Calculated properties

- LaScO3 [R-3]: DD-RSH-CAM calculated band gap 6.77 eV; vs measured: LaScO3 (Pnma): band gap = 6.0 eV (onset of optical conductivity)
- Rb₂AsI₅ [No. 107]: MACE-MPA-0 (machine-learned potential) E_f -1.01 eV per atom
- Al₅PSb₄ [No. 82]: EV93 (remark: doubtful) electron effective mass 0.35 m₀
- Fr₆H₂Br₃Cl [No. 8]: PET-MAD-S 1.6+D3(BJ) (machine-learned potential) v_t (polycrystal) 0.999 km s⁻¹, θ_D^el 96.21 K
- SrMgPtGe₂ [No. 119], under biaxial strain of +2.25% in the (001) plane, other dimensions fixed: r²SCAN mean nearest-neighbour distance 2.768 angstrom, minimum first-shell distance around Pt 2.651 angstrom, longest Pt–neighbour distance in the first coordination sphere 2.651 angstrom
- HfSiO4 [I41/amd], at 15 GPa: HSE06 calculated band gap 7.09 eV; vs measured: HfSiO4 (amorphous) at ambient pressure: band gap = 6.0 eV
- Ba₂RuH₆ [No. 225]: r²SCAN mean atomic volume 14.4 Å³ per atom
- RbTlS₂ [No. 187]: TPSSh mean atomic volume 33.3 Å³ per atom